formula & space group & case & lab value & method & remark & result \\
\hline
InGa$_{3}$N$_{3}$As & Cm, No. 8 & phosphorus on the nitrogen site (next to 3 Ga and 1 In), 1-in-12 replacement & - & DFT-r2SCAN & - & lattice constant a 12.79 Å; lattice constant b 3.573 Å; lattice constant c 6.063 Å; mean distance from the doped site to its 4 nearest neighbours 2.359 Å; change in volume per atom 3.548 % \\
ordered GeS$_{0.375}$Te$_{0.625}$ & Pm, No. 6 & - & - & DFT-PBEsol & - & lattice constant a 4.173 Å; lattice constant b 4.030 Å; lattice constant c 22.82 Å \\
NiFe & R3m, No. 160 & platinum on the nickel site (site 3 of 4), 25% Pt doping & - & DFT-r2SCAN & - & lattice constant a 2.597 Å; lattice constant c 49.66 Å; mean distance from the doped site to its 12 nearest neighbours 2.638 Å; change in volume per atom 7.604 % \\
Sc$_{2}$PSe & Pmmn, No. 59 & - & - & DFT-r2SCAN & - & lattice constant a 3.793 Å; lattice constant b 5.367 Å; lattice constant c 7.708 Å; density 4.230 g/cm³; mean distance to the nearest neighbour 2.612 Å; mean distance from Se to its 6 nearest neighbours 2.779 Å \\
UO$_{3}$ & P2$_{1}$2$_{1}$2$_{1}$, No. 19 & - & a = 5.224 Å (X-ray diffraction, on the paper's own axes) & DFT-PBEsol & - & lattice constant a 5.196 Å; lattice constant b 5.471 Å; lattice constant c 7.422 Å \\
BaSnF6 & Fm-3m & - & - & DFT-r2SCAN & - & lattice constant a 9.115 Å \\
Hf$_{2}$S$_{3}$ & R$\bar{3}$, No. 148 & - & - & DFT-r2SCAN & - & lattice constant a 6.193 Å; lattice constant c 18.32 Å \\
Ti3MoRu2 & P4/mmm & Ag substituting for Ru, 1 in 8 & - & DFT-r2SCAN & - & lattice constant a 3.097 Å; lattice constant c 9.397 Å; mean distance from the doped site to its 8 nearest neighbours 2.747 Å; change in volume per atom 1.268 % \\
CoNi$_{7}$Ge$_{4}$ & Pm, No. 6 & silver on the nickel site (site 2 of 7), 1-in-14 replacement & - & DFT-r2SCAN & - & lattice constant a 5.146 Å; lattice constant b 3.803 Å; lattice constant c 7.267 Å; mean distance from the doped site to its 13 nearest neighbours 2.681 Å; change in volume per atom 2.983 % \\
Ni$_{9}$ZnGa$_{2}$ & P4/mmm, No. 123 & - & - & DFT-r2SCAN & - & lattice constant a 3.535 Å; lattice constant c 10.63 Å \\
PtPd$_{3}$Ga$_{4}$ & R3, No. 146 & gold on the palladium site, 1-in-12 replacement & - & DFT-r2SCAN & - & lattice constant a 6.973 Å; lattice constant c 8.481 Å; mean distance from the doped site to its 13 nearest neighbours 2.847 Å; change in volume per atom 0.758 % \\
ordered SrGa$_{1.5}$Al$_{2.5}$ & C222, No. 21 & - & - & DFT-r2SCAN & - & lattice constant a 6.236 Å; lattice constant b 18.82 Å; lattice constant c 11.01 Å \\
SrCa$_{2}$Al & P4mm, No. 99 & - & - & DFT-r2SCAN & - & lattice constant a 3.906 Å; lattice constant c 9.675 Å; density 2.191 g/cm³; mean distance to the nearest neighbour 3.447 Å; shortest distance between two atoms 3.227 Å \\
CaHf$_{4}$S$_{8}$ & R$\bar{3}$m, No. 166 & - & - & DFT-r2SCAN & - & lattice constant a 7.226 Å; lattice constant c 19.95 Å \\
Sc$_{5}$PSe$_{4}$ & I4/m, No. 87 & - & - & DFT-r2SCAN & - & lattice constant a 8.624 Å; lattice constant c 5.419 Å; density 4.710 g/cm³; mean distance to the nearest neighbour 2.617 Å; shortest distance between two atoms 2.517 Å \\
Sc$_{6}$MoAs$_{2}$ & P$\bar{6}$2m, No. 189 & lutetium on the scandium site (12-fold site), 1-in-18 replacement & - & DFT-r2SCAN & - & lattice constant a 7.334 Å; lattice constant c 4.029 Å; mean distance from the doped site to its 12 nearest neighbours 3.109 Å; change in volume per atom 0.905 % \\
La$_{2}$GeI$_{2}$ & R$\bar{3}$m, No. 166 & - & a = 4.465, c = 32.591 Å (3-layer polytype, diffraction) & r2SCAN+D3(BJ) & - & lattice constant a 4.475 Å; lattice constant c 32.58 Å \\
ZrAuGa$_{2}$ & P4/mmm, No. 123 & cadmium on the gallium site, 1-in-16 replacement & - & DFT-r2SCAN & - & lattice constant a 4.200 Å; lattice constant c 3.998 Å; mean distance from the doped site to its 12 nearest neighbours 2.950 Å; change in volume per atom 0.981 % \\
VMo$_{2}$NbO$_{8}$ & Cmmm, No. 65 & - & - & DFT-r2SCAN & not the ground state & lattice constant a 6.707 Å; lattice constant b 6.815 Å; lattice constant c 5.739 Å \\
YRuSn$_{2}$ & Cmcm, No. 63 & - & - & DFT-r2SCAN & - & lattice constant a 4.338 Å; lattice constant b 10.72 Å; lattice constant c 7.455 Å; density 8.187 g/cm³; mean distance to the nearest neighbour 2.796 Å; shortest distance between two atoms 2.723 Å \\
Sb$_{2}$AsS$_{2}$ & C2/m, No. 12 & - & - & HSE06+D3 & - & lattice constant a 10.78 Å; lattice constant b 3.934 Å; lattice constant c 12.43 Å; β of the conventional cell 114.5 ° \\
Ti$_{5}$Sb$_{3}$ & I4/mcm, No. 140 & - & - & DFT-r2SCAN & - & lattice constant a 10.47 Å; lattice constant c 5.447 Å; density 6.719 g/cm³; mean distance to the nearest neighbour 2.757 Å; shortest distance between two atoms 2.723 Å \\
Sc$_{6}$Sn$_{2}$Si & P31m, No. 157 & - & - & DFT-PBEsol & - & lattice constant a 7.659 Å; lattice constant c 3.855 Å \\
Pd8Cu3 & C2/m & Co substituting for Cu (next to 1 Cu and 11 Pd), 1 in 9 & - & DFT-PBEsol & - & lattice constant a 8.563 Å; lattice constant b 3.770 Å; lattice constant c 9.714 Å; mean distance from the doped site to its 12 nearest neighbours 2.678 Å; change in volume per atom -0.060 % \\